Simulation summary

- AuGa2 (Fm-3m), at 2.5 GPa: MACE-MPA-0 (machine-learned potential) average volume per atom 19.3 Å³ per atom; vs experimental value: AuGa2 (Fm-3m) at ambient pressure: volume = 18.57 Å³/atom (diffraction)
- rock-salt potassium fluoride: PBEsol+D3(BJ) average volume per atom 17.9 Å³ per atom; vs experimental value: volume = 19.11 Å³/atom (diffraction)
- α-titanium (P6_3/mmc): revTPSS average volume per atom 16.9 Å³ per atom; vs experimental value: volume = 17.64 Å³/atom (diffraction)
- trigonal Al3P2N (P3m1): PBE average volume per atom 17.4 Å³ per atom
- KNa2Sb (Fm-3m): rSCAN average volume per atom 28.8 Å³ per atom
- aluminium, under biaxial strain of -0.75% in the (001) plane: EAM (force field) average volume per atom 16.5 Å³ per atom; vs experimental value: unstrained Al (Fm-3m): volume = 16.60 Å³/atom (diffraction)
- B1 zirconium(IV) carbide: SCAN average volume per atom 13.0 Å³ per atom; vs experimental value: volume = 12.98 Å³/atom (298 K, diffraction)
- B2 YZn (Pm-3m): PBEsol average volume per atom 21.8 Å³ per atom; vs experimental value: volume = 22.90 Å³/atom (diffraction)